Calculated properties

* NbV₂Si₆ (C222), under an applied pressure of 4 GPa: DFT-PBEsol maximum distance from V to its first-shell neighbors 2.700 angstrom, change in cell volume -2.061 %
* TiTaGe₂ (Pmm2): DFT (r2SCAN) density of electronic states g(E) within roughly 0.2 eV on either side of the Fermi level 0.404 states/eV per atom, ⟨vF⟩ 6.289 10⁵ m/s
* PbBiInTe₄ (I4̄m2): DFT (r2SCAN) volumetric mass density 6.952 g/cm³, mean nearest-neighbor separation 3.013 angstrom, cell parameter a 6.325 angstrom, c 12.44 angstrom, mean bond length between the In site and its 2 nearest neighbours 2.911 angstrom
* ZnCo₃C (Pm3̄m), FM ordering: rSCAN density of electronic states g(E) within roughly 0.4 eV on either side of the Fermi level 0.796 states/eV per atom, spin polarisation of the electronic states near the Fermi level -57.47 %, maximum local spin moment 1.364 μB
* ilmenite-type ZnGeO3 (R-3): DFT-PBEsol calculated VBM–CBM gap 2.4 eV
* TaMo3N4 (P-3m1): RPBE (remark: doubtful: it includes the strain energy of another functional's geometry) E_form -0.3 eV/atom
* SrCu₂B₂O₆ (I4/mcm): WC (remark: not the ground state) net spin moment 0.0 Bohr magnetons per atom
* In2Ga3AlP6 (Cm): GFN1-xTB (tight binding) volume per atom 23 Å³ per atom
* t-hafnium oxide, -1% (110) biaxial strain: HSE06@PBE calculated VBM–CBM gap 6.5 eV; vs lab value: unstrained HfO2 (phase not stated): band gap = 5.6 eV
* Mn₂CoPt (P4/mmm): DFT-PBEsol net spin moment 2.2 Bohr magnetons per atom
* rhombohedral perovskite lanthanum gallate, uniaxial strain ε = -0.75% along [0001]: PET-OMat-S (machine-learned potential) volume per atom 12 Å³ per atom; vs lab value: unstrained LaGaO3 (R-3c): volume = 11.91 Å³/atom (diffraction)
* Co₃Ag₃Sb₂ (P4mm): PET-OMat-S (machine-learned potential) elastic modulus C44 19.14 GPa
* 4H-SiC (P63mc), started as P63mc (form 1): DFT (LDA) (remark: doubtful: it includes the strain energy of another functional's geometry) E_form -0.3 eV/atom; vs lab value: formation enthalpy = -66.6 kJ/mol (4H)
* NaNiO₂ (sodium nickel oxide) (Cmcm), ↑↓↑↓ spin stacking of (001) planes: DFT (LDA) (remark: doubtful: the average over energy may be far from the value at the Fermi level itself, and can even change the other way) density of electronic states g(E) within roughly 0.4 eV on either side of the Fermi level 0.372 states/eV per atom
* BeCd₂ZnSe₄ (Pm), +0.75% (100) biaxial strain: PBE+D3 electron effective mass 0.11 m₀
* MgZnGe₂O₆ (R3), under uniaxial strain of -2.4% in the [112̄0] direction, other dimensions fixed: DFT-PBE calculated VBM–CBM gap 3.2 eV